First-principles data

Within r²SCAN, rhombohedral Ca4Pu3RuN8 [R-3m] is found to have a volume of 13.9 Å³/atom.
Within r²SCAN, tetragonal Y3ZrPd12 [P4/mmm] is found to have a volume of 16.9 Å³/atom.
Within r²SCAN, orthorhombic RuZnP [Pnma] is found to have a volume of 14.0 Å³/atom.
YRu [P63/mmc] was studied in r²SCAN, where its volume equals 23.0 Å³/atom.
orthorhombic Rb2CdI2Cl2 [Ama2] was studied in r2SCAN+rVV10, where its volume equals 37.5 Å³/atom.
orthorhombic KGdHgTe3 [Cmcm] was studied in r2SCAN+rVV10, where its volume equals 33.8 Å³/atom.
Within r²SCAN, Hf2MoSb [P4/mmm] is found to have a volume of 19.8 Å³/atom.
triclinic C8H22Al2F2N2O8P2 [P-1] was studied in r2SCAN+rVV10, where its volume equals 9.2 Å³/atom. In the lab, it shows a volume of 9.65 Å³/atom (293 K, diffraction).